Crystal	Symmetry	System	experiment	Theory	Remark	Result
Ti₂MoAl	P4₂/mmc	-	-	PET-OMAD-S (machine-learned potential)	-	lowest optical phonon at the zone centre (negative if imaginary) 147.5 cm⁻¹
Lu2NiZn	Amm2	-	-	SevenNet-l3i5 (machine-learned potential)	-	shear modulus (Hill average) 15.40 GPa; Young's modulus (Hill average) 42.89 GPa; Poisson's ratio (Hill average) 0.393; longitudinal speed of sound in a polycrystal 3.025 km/s; transverse speed of sound in a polycrystal 1.271 km/s; elastic Debye temperature 156.0 K
MgCuP	F4̄3m	-	-	r2SCAN meta-GGA	-	hole mass (harmonic mean over directions) 0.277 m_e
Ni₅Al₃	Cmmm	+3% biaxial strain parallel to (010)	-	DFT (PBEsol)	-	volume 12 Å³ per atom
SrLi₂SiTe₄	I4̄2m	-	-	r2SCAN meta-GGA	-	theoretical band gap 1.0 eV
Cs₂AgTaSe₄	Fddd	-	-	HSE06 hybrid DFT	-	hole mass (harmonic mean over directions) 1.362 m_e; highest zone-centre vibration of the computed cell 285.6 cm⁻¹
rock-salt InSe	-	uniaxial strain ε = +3% along [001]	-	DFT (PBEsol)	-	volume 25 Å³ per atom
Li2NaInCl6	R3	-	-	PET-OMat-S (machine-learned potential)	without LO-TO splitting	top optical phonon 267 cm⁻¹
In₃BAs₃Sb	Pmm2	-	-	DFT (PBEsol)	-	energy of formation 0.1 eV per atom
Sr₂SnO₂SeS	Cm	-1% biaxial strain parallel to (100)	-	PET-OMAD-S (machine-learned potential)	-	volume 20 Å³ per atom
HfTiSi	P4/nmm	-	-	HISS	-	elastic constant C33 332.0 GPa; elastic constant C44 107.3 GPa; Poisson's ratio (Hill average) 0.271
TaTiNbAu	P4mm	-	-	rSCAN	doubtful: it includes the strain energy of another functional's geometry	energy of formation -0.2 eV per atom
CaZnSi₂N₄	I4̄	-	-	HSE12s	-	theoretical band gap 4.3 eV
Ti₄NbV₃Si₄	I4̄2m	-	-	r2SCAN meta-GGA	-	energy of formation -0.7 eV per atom
RuNi₃Al₄	P4/mmm	-	-	HSE06 hybrid DFT	-	energy of formation -0.8 eV per atom
ZnSc₂O₄ spinel	-	-	-	r2SCAN meta-GGA	-	lowest optical phonon at the zone centre (negative if imaginary) 117.3 cm⁻¹; mean lattice thermal conductivity at 300 K 15.82 W/(m K); mean lattice thermal conductivity at 300 K with a single isotope of each element 16.00 W/(m K)
GaAl₂N₃	Immm	external pressure of 4 GPa	GaAl2N3 (alloy, P63mc): band gap = 4.87 eV (film, optical transmittance and reflectance)	DFT-LDA	-	theoretical smallest direct gap 2.931 eV
Hf₂TaNbGe₂	Immm	+4.5% shear, axes [001] and [010]	-	vdW-DF-cx	-	density of states within about 0.2 eV of the Fermi level 0.472 states/eV per atom; energy relative to the unstrained cell 8.592 meV/atom; shear stress 3.341 GPa
Au3Cu5	Cmmm	at 12 GPa	-	PBEsol+D3	-	density of states within about 0.2 eV of the Fermi level 0.260 states/eV per atom
InAl₂B₂N₅	Imm2	uniaxial strain ε = -3% along [001]	-	DFT (PBEsol)	-	energy relative to the unstrained cell 8.499 meV/atom; uniaxial stress, positive in tension -9.556 GPa
Fe₃GaGe₂	Cmmm	-	-	r2SCAN meta-GGA	-	density of states within about 0.4 eV of the Fermi level 0.449 states/eV per atom; spin polarisation near the Fermi level -18.42 %; largest spin moment on one atom 2.257 μB
PF₅	P6₃/mmc	-	-	PET-MAD-S 1.6+D3(BJ) (machine-learned potential)	without LO-TO splitting	top optical phonon 994 cm⁻¹
TaHfSi	Fmmm	-	-	vdW-DF3-opt1	-	volume 17 Å³ per atom
TiN	-	-	formation enthalpy = -337.86 kJ/mol (298 K)	MS-B86bl	-	energy of formation -1.6 eV per atom